Calculated properties

We ran PBE+U on Mg4Co2O7 (No. 36) and found that its maximum local spin moment is 2.880 Bohr magnetons.
When ordered Zr0.25Ti0.75O2 (No. 115) (under biaxial strain of -1.2% in the (110) plane) is calculated with GFN1-xTB (tight binding), the E_strained − E_unstrained is 1.874 meV per atom and the average in-plane stress (tensile positive) is -2.329 GPa.
We ran HSE06@PBE on In2AlN3 (No. 156) and found that its theoretical minimum direct energy gap is 1.131 eV.
When α-cristobalite SiO2 (No. 92) (under biaxial strain of +1.5% in the (001) plane) is calculated with PBEsol, the orientationally averaged electronic relative permittivity ε_r,∞ is 2.210, the long-wavelength index of refraction (isotropic average) is 1.487 and the birefringence Δn (n_e − n_o) is -0.006. In experiments on unstrained SiO2 (P41212), the electronic permittivity is 2.21 (in the basal plane). In experiments on unstrained SiO2 (low-cristobalite, P41212), the refractive index is 1.484 (at 589 nm, 298 K, synthetic, mean index, white light, immersion). In experiments on unstrained SiO2 (α-cristobalite, P41212), the size of the birefringence is 0.003 (at 589 nm, approximate value).
When Mg2VO4 (No. 227) (FM ordering) is calculated with LDA (remark: doubtful: it includes the strain energy of another functional's geometry), the formation energy from the elements is -2.7 eV atom⁻¹.
We ran PBE+U on K2Fe3TiF12 (No. 12) and found that its formation energy from the elements is -3.0 eV atom⁻¹.
We ran LAK on Sr2CuTeO6 (No. 87) and found that its net magnetic moment μ is 0.1 μB/atom.
When Ga3PAs2 (No. 156) is calculated with MACE-MPA-0 (machine-learned potential), the volume is 23 A^3/atom.
When WMo3S5Se3 (No. 8) (under biaxial strain of +1.5% in the (100) plane) is calculated with GFN1-xTB (tight binding), the E_strained − E_unstrained is 4.589 meV per atom and the average in-plane stress (tensile positive) is 2.625 GPa.
When ErGd2Ni3Ga8 (Immm) is calculated with PBE+U, the formation energy from the elements is -0.6 eV atom⁻¹.
We ran GW (G₀W₀@PBE) on Li6NBr3 (No. 225) (under an applied pressure of 8 GPa) and found that its theoretical minimum direct energy gap is 3.888 eV.
We ran HSE06 on ScAlO3 (R3c) and found that its theoretical E_g is 6.8 eV.